Computed values

tetragonal Au2 Rh1 Y1 [I4/mmm, No. 139], neutral Rh_i center, supercell size: 36 atoms, reference: pure elements by optB88-vdW (remark: doubtful: it includes the strain energy of another functional's geometry) → defect formation energy 4.09 eV
Co3 Ga1 Mg2, film with its surfaces parallel to the (10-10) planes, slab thickness of about 8 Å, indexed in the ordered cell, Co atoms nearest the surface replaced with Fe by r²SCAN (remark: doubtful) → WF 3.89 eV
tetragonal Nb1 Rh5 Si1 [P4/mmm, No. 123] by r²SCAN → a 3.921 Å, unit-cell parameter c 6.586 Å
trigonal Hg1 Se2 Te2 Zn3 [P3m1, No. 156], Sb_Se center (next to 4 Zn), sublattice concentration 1/8 by HSE06 → computed largest gap near EF 0.916 eV, computed highest occupied to lowest unoccupied eigenvalue gap 0.000 eV
monoclinic Ba1 Ca4 O6 Sr1 [C2/m, No. 12] by MACE-MPA-0 (machine-learned potential) → formation enthalpy -2.90 eV per atom
monoclinic Mo7 W5 [C2/m, No. 12], Nb_W center (next to 6 Mo and 2 W), sublattice concentration 1/15 by LDA (remark: doubtful: it includes the strain energy of another functional's geometry) → substitution energy -0.37 eV
orthorhombic As1 C1 Sc3 [Cmcm, No. 63] by vdW-DF2 → N(E) within ~0.2 eV of EF 0.821 states/eV per atom
cubic NiSi2 (nickel disilicide) [Fm-3m, No. 225] by SCAN → atomic volume 13.0 A^3/atom [observed: volume 13.17 Å³/atom (diffraction)]
tetragonal Al4 In1 Li1 S4 Se4 [P-42m, No. 111] by PBEsol0 → computed band gap 3.50 eV
orthorhombic Co3 Fe2 Mn2 Ni9 [Pmm2, No. 25], Au_Ni center (site 7 of 9), x_Au = 11.1% by HSE06 (remark: doubtful: the cell isn't fully relaxed) → N(E) within ~0.4 eV of EF 0.249 states/eV per atom, spin polarization P close to the Fermi level -25.15 %, total spin magnetic moment of the cell 26.43 μ_B, highest spin moment of any atom 4.057 μ_B
FeTeO3F [P21/c], neutral O vacancy (site 1 of 3), 48-atom cell by r2SCAN+rVV10 (remark: not the ground state) → total spin magnetic moment of the cell 38 μ_B, highest spin moment of any atom 4.062 μ_B
monoclinic Al1 Ga2 O6 Sc1 [C2/c, No. 15] by PBEsol → formation enthalpy -2.63 eV per atom